Calculated properties

Within PET-OMAD-S+D3(BJ) (machine-learned potential), monoclinic BiSbSeTe2 (space group C2/m) (+0.8% (100) biaxial strain) is found to have a volume of 29.1 Å³ per atom. Within PBE+D3(BJ), zinc-blende indium phosphide (space group F-43m) (+1.2% [110]/[001] shear strain) (remark: without LO-TO splitting) is found to have a highest zone-center phonon frequency of 300 cm⁻¹. In experiments on InP (F-43m), the highest zone-centre phonon is 304 cm⁻¹ (at room temperature, by Raman scattering, on a single crystal). trigonal VSiC2 (space group P3m1) was studied in SCAN (remark: doubtful: it includes the strain energy of another functional's geometry), where its formation energy equals -0.09 eV per atom. monoclinic Na4SiGeO6 (space group Cm) (at p = 9 GPa) was studied in r2SCAN+D3(BJ), where its theoretical smallest direct gap equals 4.627 eV. tetragonal GeSi3 (space group P-4m2) was studied in AM05, where its volume equals 20.7 Å³ per atom. cubic cesium hexabromoselenate (Cs2SeBr6) (space group Fm-3m) (+1% (001) biaxial strain) was studied in DFT-PBE, where its volume equals 35.6 Å³ per atom. Within PET-OMat-S (machine-learned potential), vacancy-ordered double perovskite cesium hexachloroplatinate is found to have a bulk modulus of 12 GPa. zircon-type ScPO4 (space group I41/amd) (-1.5% uniaxial strain along [110]) was studied in DFT-PBEsol, where its theoretical smallest direct gap equals 4.972 eV. hexagonal Ni7Lu3B2 (space group P6_3/mmc) was studied in DFT-PBE, where its formation energy equals -0.56 eV per atom. Within PET-OMAD-S (machine-learned potential), Al7As4Sb3 (space group R3m) (+0.5% biaxial strain in the (0001) plane) is found to have an energy relative to the unstrained cell of 0.446 meV/atom and a mean in-plane stress, positive in tension of 0.576 GPa. Within r2SCAN+rVV10, monoclinic Mo2Pt2SeTe7 (space group Pm) is found to have a mean distance from the Pt site to its 8 nearest neighbours of 2.899 Å. Within DFT-PBE, rhombohedral MoV2TaO6 (space group R3) (uniaxial strain ∥ [0001]: -0.5%) is found to have a net magnetic moment of 0.31 μB per atom. orthorhombic Hf3ZrN4 (space group Cmmm) was studied in PW91, where its density of states within about 0.2 eV of the Fermi level equals 0.307 states/eV per atom. orthorhombic TiSc2SrO6 (space group Pmc2_1) was studied in DFT-HSE06, where its theoretical band gap equals 3.80 eV. Within SevenNet-0 (machine-learned potential), cubic gallium arsenide (+1% (001) biaxial strain) is found to have a volume of 24.0 Å³ per atom. In experiments on unstrained GaAs (F-43m), the volume is 22.59 Å³/atom (diffraction). Within GFN1-xTB (tight binding), trigonal W3NbS6Se2 (space group P3m1) is found to have a volume of 17.2 Å³ per atom. Within DFT-PBEsol, a nanosheet of PtHfS4 (in-plane strain: +0.5%, biaxial) is found to have an energy relative to the unstrained cell of 0.315 meV/atom and a mean in-plane stress, positive in tension of 0.409 N/m. Li3ScAs2Mo2O14 (space group P-1) was studied in MACE-MPA-0 (machine-learned potential), where its volume equals 12.5 Å³ per atom. Within DFT-PBEsol, rhombohedral FeNi3 (space group R-3m) (-1.5% (0001) biaxial strain) is found to have a strain normal to the (0001) plane of 0.792 %. Na2La2Si3O10 (space group I4/mmm) was studied in SevenNet-l3i5+D3(BJ) (machine-learned potential), where its bulk modulus equals 90 GPa. monoclinic Cu2AgCo2 (space group C2/m) (uniaxial strain ∥ [001]: +2%) was studied in EAM (force field), where its volume equals 12.9 Å³ per atom. cubic RuMoV2 (space group Fm-3m) (at p = 1.5 GPa) was studied in WC, where its lowest optical phonon at the zone centre (negative if imaginary) equals 203.3 cm⁻¹. VCoNiSi3 (space group R3m) was studied in BLYP (remark: doubtful: it includes the strain energy of another functional's geometry), where its formation energy equals -0.26 eV per atom. Within DFT-PBEsol, W2SeS6O3 (space group Cmmm) is found to have a density of states within about 0.4 eV of the Fermi level of 0.467 states/eV per atom. Within DFT-r2SCAN, cubic zirconia (space group Fm-3m) is found to have a shear modulus (Hill average) of 115.7 GPa, a Young's modulus (Hill average) of 301.8 GPa, an elastic constant C11 of 564.4 GPa, an elastic constant C12 of 103.5 GPa and an elastic constant C44 of 70.10 GPa. In the lab, it shows a Young's modulus of 210 GPa (cubic), a C11 of 410 GPa (cubic, single crystal), a C12 of 110 GPa (cubic, single crystal) and a C44 of 60 GPa (cubic, single crystal). In the lab, ZrO2 (monoclinic, P21/c) shows a shear modulus of 96.5 GPa. rhombohedral ZnEuTe2 (space group R-3m) was studied in DFT-PBE (remark: doubtful), where its density of states within about 0.2 eV of the Fermi level equals 0.848 states/eV per atom and its spin polarisation near the Fermi level equals 86.78 %. Within DFT-PBEsol, trigonal PdK2C2 (space group P-3m1) (remark: without LO-TO splitting) is found to have a highest zone-center phonon frequency of 1828 cm⁻¹. Experiment gives it a highest zone-centre phonon of 1850 cm⁻¹ (powder, Raman). Within HSE06@PBE, MgGeNP (space group P3m1) (+2% uniaxial strain along [11-20], other dimensions held) is found to have a theoretical band gap of 1.98 eV. Within PET-OMat-S (machine-learned potential), tetragonal Ni2Fe2Mn (space group P4/mmm) is found to have a shear modulus (Hill average) of 82.62 GPa, a Young's modulus (Hill average) of 207.2 GPa, an elastic constant C11 of 276.3 GPa, an elastic constant C12 of 2.46 GPa, an elastic constant C13 of 123.2 GPa and an elastic constant C33 of 243.1 GPa. cubic CuAl (space group Pm-3m) (starting from the CsCl-type structure) was studied in DFT-PBEsol, where its lattice constant a equals 2.958 Å, its density equals 5.809 g/cm³, its mean distance to the nearest neighbour equals 2.562 Å and its shortest distance from Cu to another atom equals 2.562 Å. In experiments on CuAl (body-centered orthorhombic), the density is 5.13 g/cm³. cubic CuRuTaTi (space group F-43m) was studied in MACE-MPA-0 (machine-learned potential), where its lowest optical phonon at the zone centre (negative if imaginary) equals 91.24 cm⁻¹. hexagonal Hg9Ni2K (space group P6/mmm) was studied in MACE-MPA-0 (machine-learned potential), where its elastic constant C44 equals 9.71 GPa.